Benchmark for Am (P63/mmc)

Band gap
- lab: 0 eV (a metal, no gap)
- calculated, r²SCAN: 0.00 eV

Cohesive energy
- lab: 2.73 eV per atom
- lab: 284 kJ/mol, or 2.94 eV per atom (0 K)
- lab: 264 kJ/mol, or 2.74 eV per atom (0 K)
- lab: 285 kJ/mol, or 2.95 eV per atom (sublimation enthalpy)
- calculated, r²SCAN: 2.29 eV/atom

Volume
- lab: 29.40 Å³/atom (diffraction)
- calculated, r²SCAN: 33.76 Å³/atom